DFT-PBEsol gives Ni on the Al site (next to 8 Al and 4 Mn) in Al8Mn5 [R3m] (substitution level 1/16) (remark: doubtful) a density of states within about 0.4 eV of the Fermi level of 0.708 states/eV per atom, a spin polarisation near the Fermi level of -14.17 %, a net spin moment of the cell of 4.454 μB and a largest spin moment on one atom of 1.385 μB. optPBE-vdW gives Cl substituting for Se (site 4 of 8) in Hf2ZrTiSe8 [P1] (1 in 16) a calculated gap between filled and empty levels of 0.000 eV. DFT-HSE06 predicts that Ba5O15Ta4 [P-3m1] has a calculated widest gap near the Fermi level of 4.650 eV and a calculated gap between filled and empty levels of 4.650 eV. Measurements on Ba5O15Ta4 (P-3m1) find a band gap of 4.5 eV (powder, diffuse reflectance). DFT-HSE06 gives In on the Bi site in BiO2Y2 [I4/mmm] (doped with 11.1% indium) (remark: doubtful) a density of states within about 0.4 eV of the Fermi level of 0.123 states/eV per atom. PET-MAD-S 1.6 (machine-learned potential) predicts that HfSe4Zr2 [P1] has an energy of mixing from Zr3Se4 and Hf3Se4 in the C2/m structure of -2.918 meV/atom. DFT-HSE06 gives F6KMnRb(110) surface [F-43m] (thickness t = 11.8 Å) a magnetic moment of 0.33 μB per atom. r²SCAN+rVV10 predicts that Cs2I6Po(111) surface [Fm-3m] (thickness t = 20.3 Å) has a surface energy of 0.14 J/m². DFT-HSE06 gives Cs2LiAlH6 [Fm-3m] a volume of 15.0 Å³ per atom. DFT (LDA) gives Fe substituting for Pb in α-PbO2 [Pbcn] (25% Fe) (remark: doubtful: the run may have ended in a false, metastable or unconverged electronic or spin state) a net spin moment of the cell of 0.000 μB and a largest spin moment on one atom of 0.000 μB. r²SCAN+rVV10 gives a neutral Ru-on-Rh antisite in RuRh4 [C2/m] (30-atom cell) a density of states within about 0.4 eV of the Fermi level of 1.140 states/eV per atom. MACE-MPA-0 (machine-learned potential) gives Co2MnPt5 [Fmm2] a shear modulus (Hill average) of 72.38 GPa, a Young's modulus (Hill average) of 194.9 GPa, a highest zone-centre vibration of the computed cell of 207.8 cm⁻¹, a Poisson's ratio (Hill average) of 0.346, a longitudinal speed of sound in a polycrystal of 4.334 km/s and a transverse speed of sound in a polycrystal of 2.101 km/s. PET-MAD-S 1.6 (machine-learned potential) gives NSSc2 [P6_3/mmc] a bulk modulus of 137 GPa.